DFT results

Mn3Cu3ZnAl5 in P4mm, -1.6% uniaxial strain along [100]; PBEsol; electronic DOS in a window of about ±0.4 eV centered on the Fermi energy: 0.433 states/eV per atom; spin polarisation of the electronic states near the Fermi level: -17.74 %; maximum atom-resolved spin moment: 2.332 μ_B; E_strain: 1.527 meV atom⁻¹; uniaxial stress (tension positive): -2.340 GPa
cubic Ag2NiSn in #216; LAK; theoretical bandgap: 0.00 eV
wurtzite InP in #186, +1.5% uniaxial strain along [0001]; PBE (remark: without LO-TO splitting); maximum zone-center phonon frequency (no LO-TO splitting): 308 1/cm [measured: unstrained InP (zinc blende, F-43m): highest zone-centre phonon 302 cm⁻¹ (confocal micro-Raman)]
orthorhombic MgGeN2; r2SCAN; formation enthalpy: -0.73 eV atom⁻¹
Hf2ZrTiO8 in P-42m, -2.4% biaxial strain in the (001) plane; PBEsol (remark: doubtful); mh* (harmonic average over directions): 2.515 m0
trigonal ordered Cd0.5Zn0.5O in #156, +1.5% biaxial strain in the (0001) plane; HSEsol (remark: doubtful: it includes the strain energy of another functional's geometry); E_strain: 10.88 meV atom⁻¹
monoclinic In2GaAlN4 in #8, +2.25% uniaxial strain along [100], other dimensions held; HSE06@PBE; theoretical bandgap: 1.59 eV
alpha-CsSnI3; PBE+D3; volume: 49.2 Å^3/atom [measured: CsSnI3 (Pnma): volume 43.59 Å³/atom (300 K, diffraction)]